First-principles data

Ti6NiAl (space group Pm-3), +1% biaxial strain in the (001) plane, other dimensions held by r²SCAN -> electronic density of states near the Fermi level (within about 0.2 eV) 1.266 states/eV per atom, E(ε) − E(0) 2.689 meV atom⁻¹, avg. in-plane stress (+ = tension) 2.762 GPa
ZrTeS2 (space group Pm), +3% biaxial strain in the (001) plane by r²SCAN+D3(BJ) -> E(ε) − E(0) 12.10 meV atom⁻¹, avg. in-plane stress (+ = tension) 2.491 GPa
36H-SiC (space group P3m1), +3% uniaxial strain along [0001] by PET-OMAD-S (machine-learned potential) -> volume 10.6 Å³ per atom [experimental value: unstrained SiC (P3m1): volume = 10.33 Å³/atom (diffraction)]
C12H14Ru (space group P212121) by r²SCAN+D3(BJ) -> lowest ω_opt(Γ) (< 0 if imaginary) 24.46 1/cm
hexagonal Sn4B2TeSe (space group P-6m2, No. 187), lattice parameters set to Sn4C2TeSe values by MS1 -> calculated VBM–CBM gap 0.00 eV
La2Ni2SnSiN2 (space group P4mm) by HSE -> formation enthalpy -0.93 eV per atom
orthorhombic W2Au10Zn3Pd (space group Amm2, No. 38), -1.5% (001) biaxial strain by GGA-PBEsol -> volume 15.9 Å³ per atom
trigonal Ni2Co4Al3 (space group P-3m1, No. 164), lattice parameters set to Ti2Co4Al3 values by PBEsol+DMFT -> maximum PM-phase persistent d-shell moment 0.811 μB, largest instantaneous d-shell magnetic moment 1.559 μB, quasiparticle mass enhancement 2.477
Y2Pd3ZnSi4 (space group P-4m2) by HISS -> calculated VBM–CBM gap 0.00 eV
tetragonal CaRuAs (space group P4/nmm, No. 129), lattice parameters set to BaRuAs values by HSE06+D3(BJ) -> calculated VBM–CBM gap 0.00 eV
tetragonal HfMn2Ni9 (space group P4/mmm, No. 123), +0.75% axial strain in the [100] direction by r²SCAN -> calculated VBM–CBM gap 0.00 eV
orthorhombic C4H6N2S2Ge (space group Pmmn, No. 59) by DD-r²SCANH -> calculated min. direct gap 6.452 eV
tetragonal AgZrNO (space group P4/mmm, No. 123), under 10 GPa by r²SCAN -> volume 11.8 Å³ per atom
FeSbTe (space group P21/c) by HSE -> min. Fe–1NN distance 2.461 angstrom, maximum first-shell Fe–neighbour separation r_max 2.599 angstrom
SrBi2O4 (space group R-3m) by DFT-LDA -> bulk modulus K 81 GPa
tetragonal Y5LiIn4 (space group P4/mmm, No. 123), +2.4% axial strain in the [100] direction by GGA-PBEsol -> volume 25.2 Å³ per atom